{"compound": "BaZr(BO3)2", "space_group": "P21/m", "method": "r²SCAN", "volume [Å³ per atom]": 12, "measured": "BaZr(BO3)2 (R3c): volume 13.07 Å³/atom (diffraction)"}
{"compound": "Mg4Au", "space_group": "P2_13", "method": "r²SCAN", "density [g/cm³]": 4.92, "cohesive energy [eV/atom]": 2.37, "states at Fermi level [per eV per atom]": 0.311}
{"compound": "RbKPtC2", "space_group": "P3m1", "method": "r2SCAN+rVV10", "net moment [μB per atom]": 0.0}
{"compound": "MnOF", "space_group": "Pnma", "method": "r2SCAN+U", "energy of formation [eV per atom]": -2.3}
{"compound": "Cu2SiS3", "space_group": "Cmc2_1", "method": "r²SCAN", "energy of formation [eV per atom]": -0.5}
{"compound": "CaPdF6", "space_group": "R-3", "method": "r2SCAN+U", "energy of formation [eV per atom]": -2.5}
{"compound": "CeIr2B2", "space_group": "Fddd", "method": "r²SCAN", "largest atomic moment [μB]": 0.96, "magnetisation [T]": 0.17, "size of the spin polarisation at Fermi level [%]": 29}
{"compound": "ScBe4C2N", "space_group": "P-3m1", "method": "r²SCAN", "computed band gap [eV]": 0.0}
{"compound": "Bi2Mg2Si2O9", "space_group": "Pbam", "method": "r²SCAN", "computed band gap [eV]": 2.9}
{"compound": "Rb2MgNiCl6", "space_group": "P-3m1", "method": "r2SCAN+rVV10", "computed band gap [eV]": 2.6}
{"compound": "RbNiFeF6", "space_group": "F-43m", "system": "transition: Curie", "method": "r2SCAN linear response, mean field", "mean-field Curie temperature by linear response [K]": 449}
{"compound": "Rb2CrF4", "space_group": "I4/mmm", "method": "r2SCAN+U", "net moment [μB per atom]": 0.0}
{"compound": "CsRbO2", "space_group": "C222_1", "method": "r²SCAN", "volume [Å³ per atom]": 24}
{"compound": "CrVO4-type TlPO4", "method": "r²SCAN", "net moment [μB per atom]": 0.0}
{"compound": "SrMoF6", "space_group": "Fm-3m", "method": "r²SCAN", "largest atomic moment [μB]": 1.08, "magnetisation [T]": 0.00, "lead of parallel spins over the best other order [meV per magnetic atom]": -1}
{"compound": "Mn4AsCl5", "space_group": "P2/m", "method": "r2SCAN+U+rVV10", "largest atomic moment [μB]": 4.42, "magnetisation [T]": 0.00, "lead of parallel spins over the best other order [meV per magnetic atom]": -44}
{"compound": "ZrIBr", "space_group": "R3m", "method": "r2SCAN+rVV10", "net moment [μB per atom]": 0.0}
{"compound": "ZrVCl6", "space_group": "P-31c", "method": "r2SCAN+U+rVV10", "density [g/cm³]": 2.99, "energy above competing phases [meV/atom]": -13}
{"compound": "Mg2Ta2Ru3Pt", "space_group": "P42/mcm", "method": "GGA-PBE", "energy of formation [eV per atom]": -0.5}
{"compound": "K2BaTiSe4", "space_group": "Fddd", "method": "GGA-PBE", "volume [Å³ per atom]": 34}
{"compound": "Li3Co5O10", "space_group": "C2/m", "method": "r²SCAN", "computed band gap [eV]": 0.0}
{"compound": "RbLiMn2P2", "space_group": "P-3m1", "method": "r2SCAN+rVV10", "computed least direct gap [eV]": 1.29}
{"compound": "ZnSO4·H2O", "space_group": "C2/c", "method": "r²SCAN", "net moment [μB per atom]": 0.0}
{"compound": "Tl2AuTaTe4", "space_group": "I-42m", "method": "r2SCAN+rVV10", "density [g/cm³]": 8.67, "energy above competing phases [meV/atom]": 39, "cohesive energy [eV/atom]": 3.63}